DFT results

HISS predicts that cubic magnesium nitride (space group Ia$\bar{3}$) has a calculated width of the largest electronic gap close to E$_{F}$ of 3.670 eV and a calculated ε(lowest unoccupied) − ε(highest occupied) of 3.670 eV. Experiment gives it a band gap of 2.8 eV.
DFT-HSE06 gives keatite (silica) a calculated width of the largest electronic gap close to E$_{F}$ of 7.555 eV and a calculated ε(lowest unoccupied) − ε(highest occupied) of 7.555 eV. Experiment gives SiO2 (phase not stated) a band gap of 9.0 eV (indirect).
DFT-HSE06 gives tetragonal NaTaN$_{2}$ (space group I$\bar{4}$2d) a calculated width of the largest electronic gap close to E$_{F}$ of 3.792 eV and a calculated ε(lowest unoccupied) − ε(highest occupied) of 3.792 eV.
PBE0 predicts that Se incorporated on the Te sublattice (next to 2 Be and 2 Zn) in tetragonal BeZn$_{3}$Te$_{4}$ (space group P$\bar{4}$m2) (1-in-16 replacement) has a calculated width of the largest electronic gap close to E$_{F}$ of 3.142 eV and a calculated ε(lowest unoccupied) − ε(highest occupied) of 3.142 eV.
DSH gives rhombohedral SrB$_{2}$MnO$_{6}$ (space group R$\bar{3}$) a calculated width of the largest electronic gap close to E$_{F}$ of 4.559 eV, a calculated ε(lowest unoccupied) − ε(highest occupied) of 4.559 eV and a highest spin moment of any atom of 2.980 μ_B.
DFT-r2SCAN predicts that Nb incorporated on the W sublattice in triclinic K$_{2}$WO$_{3}$S (space group P$\bar{1}$) (1-in-4 replacement) has a calculated width of the largest electronic gap close to E$_{F}$ of 2.590 eV and a calculated ε(lowest unoccupied) − ε(highest occupied) of 1.097 eV.
LC-ωPBE gives Zn incorporated on the Hg sublattice (site 2 of 3) in triclinic CdHgSeTe (space group P1) (1-in-9 replacement) a calculated width of the largest electronic gap close to E$_{F}$ of 5.188 eV and a calculated ε(lowest unoccupied) − ε(highest occupied) of 5.188 eV.
DFT-HSE06 predicts that S incorporated on the F sublattice in tetragonal BaMgBiF (space group P4/nmm) (1-in-8 replacement) has a calculated width of the largest electronic gap close to E$_{F}$ of 1.335 eV, a calculated ε(lowest unoccupied) − ε(highest occupied) of 0.000 eV and a highest spin moment of any atom of 0.114 μ_B. When undoped BaMgBiF (LaOAgS-type (1111) tetragonal, P4/nmm) is measured, the band gap is 0.9 eV (powder, diffuse reflectance).